Measurements on CuGaS2 (I-42d) find a volume of 18.72 Å³/atom (diffraction). chalcopyrite copper thiogallate (I-42d) was studied in GGA-PBE, where its volume equals 19 Å³ per atom.
In the lab, Cu2Sb (P4/nmm) shows a volume of 16.28 Å³/atom (diffraction). Within PET-MAD (a learned potential that was trained on r2SCAN), at its own relaxed structure and not DFT's, Cu2Sb (P4/nmm) is found to have a volume of 16 Å³ per atom.
Measurements on RbCu2VS4 (Ama2) find a volume of 22.71 Å³/atom (293 K, diffraction). RbCu2VS4 (Ama2) was studied in rev-vdW-DF2, where its volume equals 22 Å³ per atom.
As measured, TbScO3 (Pnma) has a volume of 12.39 Å³/atom (diffraction). Within GGA-PBEsol, TbScO3 (Pnma) is found to have a volume of 12 Å³ per atom.
Experimentally, BaMn2P2 (I4/mmm) has a volume of 21.29 Å³/atom (diffraction). Within r²SCAN, BaMn2P2 (I4/mmm) is found to have a volume of 21 Å³ per atom.
Experimentally, GdScS3 (Pnma) has a volume of 21.24 Å³/atom (diffraction). Within GGA-PBE, GdScS3 (Pnma) is found to have a volume of 22 Å³ per atom.
In the lab, Na3PS4 (P-421c) shows a volume of 21.44 Å³/atom (300 K, diffraction). Within vdW-DF3-opt2, tetragonal Na3PS4 (P-421c) is found to have a volume of 21 Å³ per atom.
Ag2VI3O11 (Pbca) was studied in PBE0, where its volume equals 15 Å³ per atom.
Experiment gives Tl2SeO4 (Pnma) a volume of 18.91 Å³/atom (diffraction). Within vdW-DF-cx, Tl2SeO4 (Pnma) is found to have a volume of 18 Å³ per atom.
Experimentally, OsP2 (Pnnm) has a volume of 14.45 Å³/atom (120 K, diffraction). marcasite-type OsP2 (Pnnm) was studied in HSE06, where its volume equals 15 Å³ per atom.
In the lab, CaTa4O11 (P6322) shows a volume of 12.81 Å³/atom (diffraction). calciotantite (CaTa4O11) was studied in B3LYP, where its volume equals 13 Å³ per atom.
In the lab, CuSO4 (Pnma) shows a volume of 11.30 Å³/atom (diffraction). Within PET-OMATPES (a learned potential that was trained on r2SCAN), at its own relaxed structure and not DFT's, CuSO4 (Pnma) is found to have a volume of 11 Å³ per atom.